First-principles data

silver thiophosphate (space group Pmn2_1), +1.5% (001) biaxial strain, out-of-plane dimension fixed | GGA-PBEsol | strain energy 3.738 meV per atom | mean in-plane stress σ∥ (positive = tensile) 1.877 GPa
BaSrAg2P2 (space group P-3m1), -3.6% biaxial strain parallel to (0001) | GGA-PBEsol | mean atomic volume 23 Å^3/atom
Pb2Be4S3Se3 (space group P3m1), lattice fixed to that of Hg2Be4S3Se3 | r²SCAN (remark: without LO-TO splitting) | highest optical phonon frequency at Γ 638 cm⁻¹
Ba3SrO4 (space group Pm-3m), shear strain of +3% between the [110] and [001] directions | r²SCAN (remark: without LO-TO splitting) | highest optical phonon frequency at Γ 236 cm⁻¹
Hg4ZnS3Se2 (space group R3m) | Stillinger-Weber (force field) | second-order elastic constant C44 21.90 GPa | Poisson's ratio (Voigt–Reuss–Hill average) 0.334 | longitudinal sound speed in the polycrystalline material 3.658 km/s | transverse elastic wave velocity in the polycrystal 1.825 km/s | elastic Debye temperature θD 207.9 K
ZrNbMoN3 (space group P-3m1) | r²SCAN | mean atomic volume 11 Å^3/atom
CaSnSe2 (space group R-3m), lattice fixed to that of SrSnSe2 | HSE06 | calculated band-gap energy 1.5 eV
TiNiCuAl (space group P6_3mc) | r²SCAN | ΔHf -0.4 eV/atom
BaCuAgSnS3Se (space group P1) | HSE06 | ΔHf -0.9 eV/atom
CaMgSn2O6 (space group Imm2) | TASK | calculated band-gap energy 3.6 eV
MnZn3N (space group P4/mmm) | r²SCAN | electronic density of states near the Fermi level (within about 0.4 eV) 0.334 states/eV per atom | spin polarization P close to the Fermi level -8.04 % | highest Γ-point phonon frequency of the simulation cell 618.0 cm⁻¹ | largest single-site spin moment (m_max) 3.319 μ_B
ScCdAlO4 (space group R3m), on the lattice of ScZnAlO4 | r²SCAN | mean distance to the closest neighbouring atom 1.899 Å | average nearest-neighbor distance at the 4-coordinate Cd site 2.082 Å
chalcopyrite-type zinc silicon phosphide, +1.6% uniaxial strain parallel to [100] | GGA-PBEsol (remark: without LO-TO splitting) | highest optical phonon frequency at Γ 480 cm⁻¹; vs experimental value: unstrained ZnSiP2 (I-42d): highest zone-centre phonon = 494 cm⁻¹ (optical phonon spectroscopy)
Re3Sn (space group Pm-3n) | r²SCAN | mean atomic volume 16 Å^3/atom
strontium monosilicide (space group R-3m) | BEEF-vdW | mean atomic volume 31 Å^3/atom; vs experimental value: SrSi (Cmcm): volume = 27.64 Å³/atom (diffraction)
LuCoIrGe2 (space group I-4m2), -0.75% biaxial strain parallel to (001) | r2SCAN+SOC | electronic density of states near the Fermi level (within about 0.2 eV) 0.349 states/eV per atom | strain energy 1.534 meV per atom | mean in-plane stress σ∥ (positive = tensile) -2.092 GPa
Sn3Si7 (space group R3m) | r²SCAN | second-order elastic constant C44 43.05 GPa | Poisson's ratio (Voigt–Reuss–Hill average) 0.231 | empirically estimated Vickers hardness 7.244 GPa | longitudinal sound speed in the polycrystalline material 6.017 km/s | transverse elastic wave velocity in the polycrystal 3.560 km/s | elastic Debye temperature θD 405.6 K
germanium carbide (space group R-3m), +1.5% biaxial strain parallel to (10-10) | GFN1-xTB (tight binding) | calculated smallest valence-to-conduction band gap at the same k-point 0.941 eV
alpha-VIr | rev-vdW-DF2 | calculated band-gap energy 0.0 eV
BeCdSi2P4 (space group I-4) | PET-MAD-S 1.6 (machine-learned potential) | bulk modulus B0 85 GPa
VFeSb (space group F-43m) | GGA-PBEsol | bulk modulus B0 179 GPa
CsVS2 (space group C2/c), lattice fixed to that of CsVSe2 | r²SCAN | mean distance to the closest neighbouring atom 2.685 Å | average nearest-neighbor distance at the 2-coordinate S site 2.302 Å
B19 TiAu, +1.5% (001) biaxial strain, out-of-plane dimension fixed | MS-PBEl | net spin moment 0.6 μB per atom
Sr2TeBr2 (space group C2/m) | HSE06+D3(BJ) | mean atomic volume 35 Å^3/atom
Co2PdSn4 (space group R-3m) | HSE03 | electronic density of states near the Fermi level (within about 0.2 eV) 0.430 states/eV per atom
LaTi2Si2N (space group I4/mmm) | r²SCAN | mean atomic volume 18 Å^3/atom
Ga2Al2P3Sb (space group R3m), shear strain of +2.25% between the [0001] and [1-100] directions | GGA-PBEsol | strain energy 1.218 meV per atom | shear component of the stress tensor 0.787 GPa
TiSe2Cl2 (space group P-1) | r2SCAN+D3(BJ) | mh* (harmonic average over directions) 1.743 m0
Ta4AuC2As (space group P-6m2) | PET-OMat-S (machine-learned potential) | ΔHf -0.5 eV/atom
YNi2Zn3 (space group P6/mmm) | HSE06 | ΔHf -0.4 eV/atom
MgZnTe2 (space group P-4m2), 1/1 superlattice | DD-RSH-CAM | calculated band-gap energy 2.9 eV
WMo2Cr (space group F-43m) | GGA-PBEsol | min. optical phonon freq. at Γ (imag. as negative) 187.4 cm⁻¹